Computed values

At the r2SCAN+rVV10 level, Ni4AuIn3 intermetallic (P4/mmm, tetragonal) shows a formation energy of -0.11 eV/atom. According to DFT (PBEsol), vacancy-ordered double perovskite caesium hafnium iodide (remark: without LO-TO splitting) has a highest optical phonon frequency at Γ of 151 cm-1. At the HSE06 hybrid DFT level, Co3Al intermetallic (Fm-3m, cubic) shows a calculated E_g of 0.00 eV. According to HSE06 hybrid DFT, the strontium magnesium cobalt oxide Sr3Mg2CoO6 (C2, monoclinic) has a conduction-band effective mass of 0.46 mₑ. At the DFT (PBEsol) level, the tungsten ruthenium silicide WRu3Si4 (R3, rhombohedral) (shear strain of +2.25% between the [11-20] and [1-100] directions) shows a near-Fermi-level density of states (DOS, window half-width ≈ 0.2 eV) of 0.572 states/eV per atom, a strain energy of 2.542 meV per atom and a shearing stress (τ) of 2.709 GPa. At the HSE06 hybrid DFT level, barium pernitride (BaN2) (C2/c, monoclinic) shows a cell volume per atom of 18.5 Å3/atom. Measurements on it find a volume of 18.37 Å³/atom (295 K, diffraction). According to HSE12s, Zn6InSn intermetallic (P-6m2, hexagonal) (remark: doubtful) has a near-Fermi-level density of states (DOS, window half-width ≈ 0.2 eV) of 0.282 states/eV per atom. At the DFT (PBEsol) level, antiperovskite Mn3InN (Pm-3m) shows a magnetic moment of 0.63 μ_B/atom. In the lab, Mn3InN (Pm-3m) shows a saturation moment per atom of 0.618 μB (perovskite, ferromagnetic, per Mn atom). According to PET-OMAD-S (machine-learned potential), ordered In0.25Al0.75N (P3m1, trigonal) (pressurized to 4 GPa) has a directionally averaged lattice thermal conductivity κ_L at 300 K of 90.23 W/mK, a basal-plane (⊥ c) lattice thermal conductivity at T = 300 K of 119.9 W/mK, a lattice contribution to the c-axis thermal conductivity at 300 K of 30.96 W/mK and a κ_l,avg (300 K, no isotope scattering) of 90.65 W/mK. According to r2SCAN meta-GGA, Ga4SnAs2Se (I-42m) has a lowest zone-centre optic mode frequency (negative when imaginary) of 68.56 cm-1. According to r2SCAN meta-GGA, SnSiO4 (I-4) (remark: without LO-TO splitting) has a highest optical phonon frequency at Γ of 970 cm-1. At the PBEsol on HSE06 bands with spin–orbit coupling level, Al2BPAs2 (P3m1, trigonal) shows a hole mobility in the ab plane at 300 K of 482.6 cm²/(V s), a μ_h (∥ c, 300 K) of 149.5 cm²/(V s), a hole mobility at 300 K averaged over directions in the strained plane of 482.6 cm²/(V s) and a μ_h (300 K, perpendicular to the strained plane) of 149.5 cm²/(V s). According to r2SCAN+SOC, ordered CaHf0.5Zr0.5Sb2 (P2/m, monoclinic) has a calculated E_g of 0.00 eV. At the r2SCAN meta-GGA level, Ta2NbN3 (Ima2) shows a calculated E_g of 0.00 eV. At the SevenNet-l3i5 (machine-learned potential) level, MgPb3S4 (C2/m) (remark: without LO-TO splitting) shows a highest optical phonon frequency at Γ of 249 cm-1. According to RPA@r2SCAN, LiNO2 (Amm2) has a formation energy of -0.82 eV/atom. As measured, LiNO2 (phase not stated) has a formation enthalpy of -372.4 kJ/mol (298 K).